Calculated properties

| compound | space group | case | measured | method | remark | result |
|---|---|---|---|---|---|---|
| Mo2 Ta1 V1 | Cmmm, #65 | - | - | PET-OMat-S (machine-learned potential) | - | formation enthalpy -0.1 eV per atom |
| Cs2 I2 K1 Na1 O1 | Immm, #71 | (001) biaxial strain, ε = -2.4% | - | r2SCAN meta-GGA | - | unit-cell edge length a 4.727 Å; lattice parameter b 5.656 Å; lattice parameter c 19.16 Å; ρ 3.874 g/cm³; mean nearest-neighbour (NN) spacing 2.899 Å; minimum first-shell distance around O 2.364 Å |
| Bi1 Li1 Sr1 | P4/nmm, #129 | - | - | PET-OMat-S (machine-learned potential) | - | min. optical phonon freq. at Γ (imag. as negative) 55.01 cm^-1; lattice thermal conductivity (κ<sub>xx</sub> + κ<sub>yy</sub> + κ<sub>zz</sub>)/3 at 300 K 2.811 W m-1 K-1; κ<sub>ph</sub>(300 K) perpendicular to the c axis 3.158 W m-1 K-1; lattice thermal conductivity κ<sub>L</sub> along c at 300 K 2.117 W m-1 K-1; isotopically pure lattice thermal conductivity κ<sub>pure</sub> at 300 K, averaged over x, y and z 2.850 W m-1 K-1 |
| Hf1 Pd2 Si4 Ta3 | Cm, #8 | - | - | r2SCAN meta-GGA | - | DOS near E<sub>F</sub> (about ±0.4 eV) 0.299 states/eV per atom; maximum zone-centre phonon frequency ω<sub>max</sub> of the modelled cell 506.8 cm^-1; energy relative to the composition-weighted average of Hf<sub>2</sub>PdSi<sub>2</sub> and Ta<sub>2</sub>PdSi<sub>2</sub> in their Immm forms -9.564 meV/atom |
| Mo2NbSb | P42/mmc | - | - | r2SCAN meta-GGA | - | DOS near E<sub>F</sub> (about ±0.2 eV) 0.517 states/eV per atom |
| TiZn5Sb | P4/mmm | - | - | r2SCAN meta-GGA | - | electron-phonon resistivity at 300 K 28 μΩ cm |
| Au1 Br1 Cs2 | Fm-3m, #225 | - | - | HSE06 hybrid DFT | - | computed direct gap E<sub>g</sub>,dir 3.751 eV |
| NaO | P63/mmc | - | NaO (P-62m): volume 12.48 Å³/atom (diffraction) | DFT (PBEsol) | - | atomic volume 12 Å³ per atom |
| Hf2 Rh1 Ru1 | P4/mmm, #123 | - | - | DFT (PBEsol) | - | atomic volume 17 Å³ per atom |
| S1 Zn1 | R3m, #160 | - | S1 Zn1 (F-43m): static permittivity 8.9 (300 K, oscillator fit to infrared reflectivity) | DFT (PBEsol) | - | ε(0) 9 |
| Cl6 Fr2 K1 Y1 | Fm-3m, #225 | - | - | LDA+SOC | - | formation enthalpy -2.3 eV per atom |
| Li2ZnSiSe4 | I-4 | on the lattice of Li2CdSiSe4 | - | HSE06 hybrid DFT | - | computed bandgap 3.5 eV |
| Al1 In1 Sb2 | R3m, #160 | - | - | HSE06 hybrid DFT | - | min. optical phonon freq. at Γ (imag. as negative) 32.84 cm^-1 |
| Br1 Cs6 H4 I1 | C2/m, #12 | - | - | r2SCAN+rVV10 | - | formation enthalpy -0.9 eV per atom |
| Al2 N1 O1 Sc6 | Fm-3m, #225 | - | - | HSE06 hybrid DFT | - | DOS near E<sub>F</sub> (about ±0.2 eV) 0.461 states/eV per atom; modulus of rigidity (Hill average) 88.50 GPa; Young's modulus (Voigt–Reuss–Hill average) 210.4 GPa; C<sub>11</sub> 226.0 GPa; C<sub>12</sub> 56.12 GPa; C<sub>44</sub> 90.95 GPa |
| RhAg | Pm-3m | - | - | rVV10 | without LO-TO splitting | highest optical phonon frequency at Γ 191 cm^-1 |